Q: What does r2SCAN meta-GGA give for the (010) CaBAs surface (C2/m) (7.1-Å-thick slab)?
A: The E_vac − E_F is 3.22 eV.

Q: What does vdW-DF-C09 give for a sheet of NbSe2 (P63/mmc) (1 layer)?
A: The E_vac − E_F is 5.71 eV.
In the lab, NbSe2 (P63/mmc) shows a work function of 5.9 eV.

Task: estimate the rSCAN result for the (001) fcc gold surface (10.3-Å-thick slab).
Answer: E_vac − E_F 5.11 eV
As measured, the (001) surface of Au (Fm-3m) has a work function of 5.47 eV (fcc, single crystal, (001) face).

Q: What does DFT (PBEsol) give for a thin (101)-oriented layer of Th2Cu (around 9 Å in thickness)?
A: The E_vac − E_F is 3.28 eV.

Q: What does vdW-DF-cx give for the (110) zinc-blende cobalt mononitride surface (6.0-Å-thick slab)?
A: The E_vac − E_F is 5.07 eV.

Task: estimate the DFT (PBEsol) result for the (100) WFeCo2P2 surface (Pmn21) (7.2-Å-thick slab).
Answer: E_vac − E_F 4.89 eV

Q: What does r2SCAN meta-GGA give for the (010) FeB-type lanthanum monosilicide surface (Pnma) (5.9-Å-thick slab)?
A: The E_vac − E_F is 2.96 eV.

Q: What does DFT (PBEsol) give for the (100) surface of AgCu2Sn (Pmn21) (6.7 Å film)?
A: The E_vac − E_F is 4.64 eV.

Q: What does DFT (PBEsol) give for the (100) surface of CuSnO2 (P4/nmm) (7.6 Å film)?
A: The E_vac − E_F is 4.64 eV.

Task: estimate the r2SCAN meta-GGA result for the (110) Ta2RuCo surface (P4/mmm) (6.4-Å-thick slab) (remark: not the ground state; doubtful).
Answer: E_vac − E_F 4.50 eV

Task: estimate the DFT (PBEsol) result for the (010) surface of MgFeF4 (Cmmm) (3.4 Å film).
Answer: E_vac − E_F 3.31 eV

Q: What does r2SCAN meta-GGA give for the (100) surface of ZrTiSi2 (Pmn21) (5.6 Å film)?
A: The E_vac − E_F is 3.89 eV.

Task: estimate the DFT (PBEsol) result for the (001) surface plane of tricobalt boride (Co3B) (Pnma) (4.3-Å-thick slab).
Answer: E_vac − E_F 5.07 eV

Task: estimate the r2SCAN+D3(BJ) result for a sheet of WTe2 (Pmn21) (1 layer).
Answer: E_vac − E_F 4.61 eV
When WTe2 (Pmn21) is measured, the work function is 4.9 eV ((001) face, laser ARPES).

Task: estimate the DFT (PBE) result for a nanosheet of Nb2W2Te3Se5 (remark: doubtful).
Answer: E_vac − E_F 5.14 eV

Task: estimate the DFT (PBEsol) result for the (001) AgCuSn surface (I4/mmm) (18.9-Å-thick slab).
Answer: E_vac − E_F 4.48 eV

Q: What does PBEsol+D3(BJ) give for the (0001) surface plane of titanium(III) oxide (Ti2O3) (R-3c) (11.5-Å-thick slab)?
A: The E_vac − E_F is 3.17 eV.
As measured, Ti2O3 (R-3c) has a work function of 3.9 eV (single crystal, (10-12) face, UHV cleaved).

Q: What does WC give for the (100) B19 WIr surface (Pmma) (4.4-Å-thick slab)?
A: The E_vac − E_F is 5.03 eV.

Task: estimate the revPBE result for the (001) SnSi3 surface (Pmma) (d_slab = 11.4 Å, hydrogen termination).
Answer: E_vac − E_F 3.84 eV

Task: estimate the DFT (PBEsol) result for the (110) WMoSi4 surface (Imma) (7.8-Å-thick slab).
Answer: E_vac − E_F 4.87 eV

Task: estimate the DFT (PBEsol) result for a (100) film of TiSi (about 10 Å thick).
Answer: E_vac − E_F 3.06 eV

Task: estimate the DFT (PBEsol) result for the (010) TiNbGe2 surface (Cmmm) (9.4-Å-thick slab).
Answer: E_vac − E_F 3.82 eV

Q: What does DFT (PBE) give for the (10-10) epsilon-tantalum nitride surface (P-62m) (12.1-Å-thick slab)?
A: The E_vac − E_F is 4.38 eV.
As measured, TaN (phase not stated) has a work function of 4.3 eV (film, approximate, gate metal).

Task: estimate the r2SCAN meta-GGA result for the (001) FeSi-type ruthenium monosilicide surface (7.0-Å-thick slab).
Answer: E_vac − E_F 4.66 eV